Computed values

Q: What does r2SCAN+rVV10 give for the gold tin selenide AuSn5Se4 in #87?
A: The magnetic moment is 0.00 μB per atom.

Measurements on URhGe (Pnma) find a saturation moment per atom of 0.1357 μB (single crystal, 2 K, SQUID magnetometry).
Q: What does DFT-r2SCAN give for URhGe in Pnma?
A: The magnetic moment is 0.00 μB per atom.

Q: What does DFT-r2SCAN give for Hf3NiGe3 in C2/m?
A: The magnetic moment is 0.00 μB per atom.

Task: estimate the DFT-r2SCAN result for Ba3Sc2O5Te in P4/mmm.
Answer: magnetic moment 0.00 μB per atom

Task: estimate the DFT-PBEsol result for the iron aluminum silicide Fe3AlSi2 in #123.
Answer: magnetic moment 0.00 μB per atom

Q: What does r2SCAN+rVV10 give for AcHgBi2 in P4/nmm?
A: The magnetic moment is 0.00 μB per atom.

Task: estimate the HSE06+D3 result for NdZnSbO in #129 (remark: 4f moments left out).
Answer: magnetic moment 0.00 μB per atom

Q: What does r2SCAN+rVV10 give for Cu2Al2Te3S in #5?
A: The magnetic moment is 0.00 μB per atom.

Task: estimate the DFT-r2SCAN result for the barium bismuth niobium oxide Ba8Bi15NbO48 in #149.
Answer: magnetic moment 0.00 μB per atom

Q: What does DFT-r2SCAN give for the Au-Cd-In compound Au6CdIn in #38?
A: The magnetic moment is 0.00 μB per atom.

Task: estimate the DFT-HSE06 result for ordered ZnSe0.5S0.5 in #115.
Answer: magnetic moment 0.00 μB per atom

Task: estimate the DFT-r2SCAN result for Sc4AgIn3 in Im-3m (remark: the magnetic order is undecided).
Answer: magnetic moment 0.00 μB per atom

Q: What does r2SCAN+rVV10 give for ZnAlAsSe in Pmn21?
A: The magnetic moment is 0.00 μB per atom.

Q: What does r2SCAN+U give for cubic perovskite cesium manganese fluoride?
A: The magnetic moment is 0.00 μB per atom.

Task: estimate the DFT-r2SCAN result for the Lu-Ag-Cd compound LuAg2Cd in #225.
Answer: magnetic moment 0.00 μB per atom

Q: What does DFT-r2SCAN give for the chromium aluminum silicide CrAlSi in #107 (remark: the magnetic order is undecided)?
A: The magnetic moment is 0.00 μB per atom.

Task: estimate the r2SCAN+rVV10 result for the magnesium cadmium zinc selenide Mg2CdZn2Se5 in #5.
Answer: magnetic moment 0.00 μB per atom

Task: estimate the DFT-r2SCAN result for Sc3SbTe2 in Immm.
Answer: magnetic moment 0.00 μB per atom

Q: What does r2SCAN+rVV10 give for the bismuth scandium telluride BiSc6Te5 in #12?
A: The magnetic moment is 0.00 μB per atom.

Task: estimate the DFT-r2SCAN result for the strontium titanium bismuth oxide SrTi2Bi2O in #123.
Answer: magnetic moment 0.00 μB per atom

Q: What does DFT-r2SCAN give for the vanadium iron silicide V2FeSi in #40?
A: The magnetic moment is 0.00 μB per atom.

Task: estimate the DFT-r2SCAN result for Hf2ZrC2 in R-3m.
Answer: magnetic moment 0.00 μB per atom

Q: What does DFT-r2SCAN give for the copper indium gallium selenide Cu2InGaSe4 in #121?
A: The magnetic moment is 0.00 μB per atom.

Task: estimate the DFT-r2SCAN result for the Li-Pu-Bi compound LiPuBi in #194.
Answer: magnetic moment 2.00 μB per atom

Q: What does r2SCAN+D4 give for Li2C2H2N10·3H2O in #2?
A: The magnetic moment is 0.00 μB per atom.

Q: What does DFT-r2SCAN give for YCo2In in Pmma (remark: the magnetic order is undecided)?
A: The magnetic moment is 0.00 μB per atom.

Q: What does r2SCAN+rVV10 give for Sc2SiSe in #166?
A: The magnetic moment is 0.00 μB per atom.

Task: estimate the r2SCAN+rVV10 result for Li2Mg3Cl8 in C2/m.
Answer: magnetic moment 0.00 μB per atom

Q: What does r2SCAN+U give for CuCrTeO6 in #102?
A: The magnetic moment is 0.11 μB per atom.

Q: What does r2SCAN+rVV10 give for Gd3AsS2 in P-3m1?
A: The magnetic moment is 0.00 μB per atom.

Task: estimate the DFT-r2SCAN result for ScGa2 in P6/mmm.
Answer: magnetic moment 0.00 μB per atom

Q: What does DFT-r2SCAN give for the neodymium titanium germanide NdTiGe in #129 (remark: 4f moments left out; the magnetic order is undecided)?
A: The magnetic moment is 0.55 μB per atom.